[HSE] Y2CuGa (Fm-3m), (110) surface, 4.9 Å film: electronic density of states near the Fermi level (within about 0.2 eV) = 0.701 states/eV per atom
[SevenNet-0 (machine-learned potential)] Sr2LaLuF10 (C2): cell volume per atom = 15 Å³/atom
[r²SCAN] rhombohedral Pd2SbSn4 (R-3m, rhombohedral), neutral Sn vacancy defect (VSn) (4-fold site), 28 atoms per supercell: electronic density of states near the Fermi level (within about 0.4 eV) = 0.432 states/eV per atom
[LDA] orthorhombic C8NbTa6W (Immm, orthorhombic), neutral Ta vacancy defect (VTa) (site 1 of 3), 32 atoms per supercell: electronic density of states near the Fermi level (within about 0.4 eV) = 0.309 states/eV per atom
[r2SCAN+D3(BJ)] trigonal GaIn2SSe2 (P3m1, trigonal), Br on the Se site (BrSe) (site 2 of 4), sublattice concentration 1/16: energy of substitution = 0.7 eV
[GGA-PBEsol] monoclinic AgCu4 (C2/m, monoclinic): ΔE_f = 0.1 eV/atom
[mBJ] monoclinic Ca2O8SrV2 (C2/m, monoclinic): hole effective mass m_h* harmonically averaged over directions = 3.008 m₀
[MS-B86bl] L12 TaIr3 (Pm-3m), Sc substituting for Ta, 1 in 8: electronic density of states near the Fermi level (within about 0.4 eV) = 0.454 states/eV per atom
[WC] orthorhombic CdHgTe2 (Pnma, orthorhombic), (001) facet, 6.0 Å thick film: calculated bandgap = 0.5 eV
[GAM] rhombohedral CaCu3GeO12Si3 (R-3, rhombohedral): hole effective mass m_h* harmonically averaged over directions = 3.600 m₀, largest local magnetic moment (spin contribution) = 0.548 μ_B, CaCu3Ge4O12–CaCu3Si4O12 mixing energy (Im-3 endmembers as reference) = 6.095 meV per atom
[MACE-MPA-0 (machine-learned potential)] cubic Al2BRh6 (Fm-3m, cubic), (111) facet, 4.5 Å thick film: surface formation energy = 1.9 J/m²
[GGA-PBEsol] trigonal BiO6PbSb (P312, trigonal): effective mass of electrons = 0.43 m₀
[HSE] orthorhombic Ba2IrO3 (Immm, orthorhombic), (001) facet, 13.3 Å thick film: electron work function = 1.7 eV
[GGA-PBEsol] Ru3Pt5Al8 (Pm-3m): ΔE_f = -0.9 eV/atom
[rVV10] PbCdSeTe (P1), In substituting for Pb (next to 3 Se), 1 in 9: lattice parameter a = 4.474 Å, length of lattice vector b = 9.929 Å, unit-cell edge length c = 10.09 Å, average distance from the impurity site to the 3 nearest atoms = 2.806 Å, lattice volume change on a per-atom basis = -0.777 %
[r2SCAN+SOC] Pt6Cu5Sb (Immm), (001) surface, 5.9 Å film (remark: doubtful: it includes the strain energy of another functional's geometry): surface formation energy = 2.1 J/m²
[GGA-PBEsol] rhombohedral BiLa2S (R-3m, rhombohedral), (10-10) facet, 7.6 Å thick film: electronic density of states near the Fermi level (within about 0.2 eV) = 0.800 states/eV per atom
[AM05] anticotunnite magnesium silicide, Sn on the Si site (SnSi), sublattice concentration 1/16 (remark: doubtful: it includes the strain energy of another functional's geometry): energy of substitution = 0.0 eV
[r²SCAN] cubic cerium disulfide (Fm-3m, cubic): cell volume per atom = 23 Å³/atom [expt.: CeS2 (Pnma): volume = 22.42 Å³/atom (diffraction)]
[HSE] trigonal KRhSe2 (P-3m1, trigonal), (10-10) facet, 13.2 Å thick film: calculated bandgap = 1.4 eV
[r2SCAN+SOC] HfRuGa5 (P4/mmm), Ti substituting for Hf, 1 in 4: energy of substitution = 0.3 eV
[rev-vdW-DF2] orthorhombic Al3GaIn3P7 (Imm2, orthorhombic), neutral interstitial Li atom (Li_i), 28 atoms per supercell: calculated widest DOS gap near the Fermi level E_F = 1.356 eV, calculated occupied-unoccupied gap = 0.000 eV
[r²SCAN] LaCoBC (P4/nmm): electronic density of states near the Fermi level (within about 0.2 eV) = 0.679 states/eV per atom, spin polarisation in the vicinity of the Fermi level = -70.99 %, largest local magnetic moment (spin contribution) = 0.841 μ_B
[r²SCAN] Hf3Ni2Si4 (C2/m): lattice parameter a = 9.563 Å, length of lattice vector b = 3.906 Å, unit-cell edge length c = 7.587 Å
[HISS] trigonal C2TiW (P31m, trigonal), (10-10) facet, 5.9 Å thick film: calculated bandgap = 0.0 eV
[PBEsol+DMFT] MgCoPd6 (P4/mmm): maximum dynamically screened moment of a d shell in the paramagnetic state = 1.850 μ_B, maximum instantaneous local moment of a d shell = 1.964 μ_B
[GGA-PBEsol] Sc2InHf2N5 (C2/m): lattice parameter a = 5.519 Å, length of lattice vector b = 3.186 Å, unit-cell edge length c = 13.32 Å
[GW (G0W0@r2SCAN)] orthorhombic AgCNS (Pnnm, orthorhombic), Hg on the Ag site (HgAg), sublattice concentration 1/8: calculated widest DOS gap near the Fermi level E_F = 1.375 eV, calculated occupied-unoccupied gap = 1.274 eV [expt.: AgCNS (C2/c): band gap = 3.4 eV (powder, nanostructure, diffuse reflectance)]
[vdW-DF-C09] rhombohedral potassium hexafluoroosmate(V) (R-3, rhombohedral), (11-20) facet, 11.3 Å thick film: EA = 6.1 eV
[r²SCAN] PdPtSn (P-62m): lattice parameter a = 7.291 Å, unit-cell edge length c = 3.397 Å
[HSE] LaCoBN (P4/nmm), (100) surface, 5.5 Å film: electron work function = 3.0 eV
[r2SCAN+D3(BJ)] SrHfO3 (R-3c), V substituting for Hf, 1 in 6: net spin magnetisation per cell = 1 μ_B, largest local magnetic moment (spin contribution) = 0.855 μ_B